Calculated properties

GGA-PBE gives NbMnP (Pnma) (-3% uniaxial strain along [010]) a net magnetic moment μ of 0.38 μB per atom.
PET-MAD-S 1.6 (machine-learned potential) predicts that ordered BaZr0.5Ti0.5O3 (Pmm2, No. 25) ([001] axis strained uniaxially by +0.75%) has an average volume per atom of 14.0 A^3/atom.
rev-vdW-DF2 predicts that cubic double perovskite Ba2YNbO6 (+2% isotropic strain within the (111) plane) has an average volume per atom of 15.8 A^3/atom. Experimentally, unstrained Ba2YNbO6 (Fm-3m) has a volume of 14.99 Å³/atom (diffraction).
GGA-PBEsol predicts that Al2B3N4P (Imm2) has an electron effective mass m* of 0.50 m_e.
PET-MAD-S 1.6 (machine-learned potential) gives IrMoO5 (Pmma, No. 51) (shear strain of +2.4% between the [001] and [010] directions) a total energy per atom referenced to zero strain of 1.493 meV/atom and a tangential stress of 1.696 GPa.
PET-OMAD-S (machine-learned potential) predicts that In4NPAs2 (Pm, No. 6) ([010] axis strained uniaxially by -2.4%) has an average volume per atom of 23.6 A^3/atom.
SevenNet-l3i5 (machine-learned potential) predicts that ordered CsTa0.5Nb0.5O3 (P4/mmm, No. 123) has a modulus of rigidity (Hill average) of 107.6 GPa, a Young's modulus (Voigt–Reuss–Hill average) of 267.3 GPa, a c11 of 339.9 GPa, a c12 of 90.69 GPa, a c13 of 90.18 GPa and a c33 of 334.9 GPa.
GFN1-xTB (tight binding) gives CuAu-ordered Ga2AsP (P-4m2) (+3% biaxial strain in the (001) plane) a total energy per atom referenced to zero strain of 11.47 meV/atom and a mean in-plane normal stress in the tension-positive convention of 2.566 GPa.
r2SCAN meta-GGA gives ScCu2 (I4/mmm, No. 139) (remark: without LO-TO splitting) a highest optical phonon frequency at Γ of 263 1/cm.
WC gives Ga4N (Pm-3m, No. 221) (fixed Ni4N cell) a density of electronic states g(E) within roughly 0.2 eV on either side of the Fermi level of 0.302 states/eV per atom.
GGA-PBEsol predicts that TaRuCoAl (P4mm) has an E_form of -0.50 eV per atom.
MEAM (force field) gives NiFe (Fmmm, No. 69) an average volume per atom of 11.5 A^3/atom. As measured, NiFe (P4/mmm) has a volume of 11.49 Å³/atom (diffraction).
SevenNet-l3i5 (machine-learned potential) gives FeCo3B2 (Fmm2, No. 42) a minimum optical phonon frequency ω_min at the Γ point (imaginary modes negative) of 65.25 1/cm.
PET-OMAD-S (machine-learned potential) gives YScAlN3 (P3m1, No. 156) ([1-100] axis strained uniaxially by -1.2%) an average volume per atom of 11.1 A^3/atom.
GGA-PBEsol predicts that Fe2CoPt (Cmmm, No. 65) (fixed Fe2CoNi cell) has a mean NN distance of 2.475 angstrom and a mean Pt-site bond distance (CN = 12) of 2.482 angstrom.
RPBE gives Lu2ScMg9 (P-3m1, No. 164) a c33 of 92.98 GPa, a c44 of 15.07 GPa, an isotropic Poisson ratio (VRH) of 0.334, a vL (polycrystal) of 4.215 km/s, an aggregate shear-wave velocity VS of 2.106 km/s and a Debye temperature (elastic) of 241.6 K.
GGA-PBEsol predicts that K6Si2O7 (P21/c, No. 14) ([010] axis strained uniaxially by +1.6%) has an electron effective mass m* of 0.47 m_e.
WC gives ordered In0.75Ga0.25P (P-43m, No. 215) an E_form of -0.23 eV per atom.
r2SCAN meta-GGA gives PbZr3O4F6 (Fm-3m) (at 12 GPa) an average volume per atom of 11.0 A^3/atom.
PET-OMat-S (machine-learned potential) predicts that ordered FeGe0.25Si0.75 (R3, No. 146) has a bulk modulus B0 of 197 GPa.
PBE+U gives Mg7Gd13Co4 (R3m, No. 160) a net magnetic moment μ of 4.10 μB per atom.
PET-OMat-S (machine-learned potential) gives rock-salt SiC (Fm-3m, No. 225) ([111] axis strained uniaxially by +1.2%) (remark: without LO-TO splitting) a highest optical phonon frequency at Γ of 401 1/cm. In the lab, unstrained SiC (3-layer polytype, F-43m) shows a highest zone-centre phonon of 795 cm⁻¹ (Raman).
GGA-PBE gives cubic perovskite CaPdH3 a density of electronic states g(E) within roughly 0.2 eV on either side of the Fermi level of 0.138 states/eV per atom.
GGA-PBEsol gives Sc3InAl2N6 (P3m1, No. 156) an average volume per atom of 10.4 A^3/atom.
Stillinger-Weber (force field) predicts that zinc-blende HgSe (+1.2% isotropic strain within the (111) plane) has an average volume per atom of 28.5 A^3/atom. In the lab, unstrained HgSe (F-43m) shows a volume of 28.15 Å³/atom (diffraction).
WC predicts that ordered Sn0.5Ge0.5O2 (Pmn21, No. 31) (-1% isotropic strain within the (010) plane) has an average volume per atom of 11.0 A^3/atom.
PBE0@PBE predicts that MgS (P63mc, No. 186) has a calculated minimum direct band gap of 5.083 eV.
GGA-PBE predicts that w-BN (P63mc, No. 186) (-3% isotropic strain within the (10-10) plane) has a total energy per atom referenced to zero strain of 37.80 meV/atom and a mean in-plane normal stress in the tension-positive convention of -34.44 GPa.
GGA-PBE gives VSnTe4 (P-3m1, No. 164) a density of electronic states g(E) within roughly 0.4 eV on either side of the Fermi level of 0.918 states/eV per atom and a largest local magnetic moment (spin contribution) of 0.000 μ_B.
HSE06@PBE gives MgGeN2 (R-3m) a calculated E_gap of 3.61 eV. In experiments on MgGeN2 (Pna21), the band gap is 4.28 eV (film, optical transmittance).
GGA-PBE gives a 2D slab of ordered Zr0.25Hf0.75S2 an ionization potential of 6.43 eV.
HSE06 hybrid DFT predicts that ordered Sc0.5Ga0.5N (P4/mmm, No. 123) ([100] axis strained uniaxially by -1.6%) has a calculated minimum direct band gap of 1.404 eV.